First-principles data

At the DFT (PBE) level, a two-dimensional crystal of VS2 (vanadium disulfide) (on the lattice of SnS2) (remark: without LO-TO splitting) shows a highest optical phonon frequency at Γ of 243 cm^-1.
At the GFN1-xTB (tight binding) level, Al6PAs5 [P3m1] shows an incompressibility of 68 GPa.
At the DFT (PBE) level, Tl6TeO6 [R-3] (+1.5% uniaxial strain along [1-100]) shows a c-axis length of 11.16 Å, a calculated density of 7.855 g/cc, a mean nearest-neighbour distance of 2.177 Å, a shortest bond length from O to its first coordination sphere of 1.974 Å, a maximum distance from O to its first-shell neighbors of 1.978 Å and an average strain perpendicular to the loading direction of -0.615 %.
At the r2SCAN meta-GGA level, ZnS (zinc sulfide) [P63/mmc] (remark: doubtful: it includes the strain energy of another functional's geometry) shows an energy per atom referenced to the P3m1 structure of 319.1 meV/atom.
According to DFT (PBEsol), a two-dimensional crystal of Nb2CrS6 has a spin polarization near the Fermi level of -18.37 % and a highest spin moment of any atom of 2.714 μB.
According to DFT (PBE), NiAgF4 [Cmmm] has a mean nearest-neighbour distance of 1.983 Å, a cell length a of 7.212 Å and a c-axis length of 3.099 Å.
According to revPBE, Al4Ag [P-6m2] (+2% biaxial strain in the (11-20) plane, other dimensions held) has an average DOS within approximately ±0.2 eV of the Fermi level of 0.373 states/eV per atom.
According to MACE-MPA-0 (machine-learned potential), PbAgPtMn [F-43m] has a lowest zone-centre optic mode frequency (negative when imaginary) of 68.81 cm^-1.
According to PBE+SOC, a two-dimensional crystal of WTaS2Se2 (+1.6% uniaxial strain in its plane, at right angles to a shortest lattice vector, other dimensions held) has a calculated bandgap energy of 0.00 eV.
According to DFT (PBEsol), orthorhombic iron tetraboride (-0.8% biaxial strain in the (100) plane) has a cell length a of 4.499 Å, a lattice parameter b of 5.223 Å, a c-axis length of 2.966 Å, a calculated density of 4.721 g/cc, a mean nearest-neighbour distance of 1.752 Å and a shortest bond length from Fe to its first coordination sphere of 1.986 Å. Measurements on FeB4 (orthorhombic Pnnm) find a = 4.579, b = 5.298, c = 2.999 Å (single crystal X-ray diffraction, on the paper's own axes).
At the SevenNet-0 (machine-learned potential) level, CuAgLiTe2 [C2/m] (remark: doubtful: it relaxed to a cell whose proportions differ from the given one's by over 8%) shows an enthalpy of formation of -0.18 eV/atom.
According to DFT (PBEsol), FeRuTe4 [P2/m] (+2% uniaxial strain along [010]) has an E_strain of 4.409 meV/atom and an applied uniaxial stress (σ > 0 for tension) of 3.312 GPa.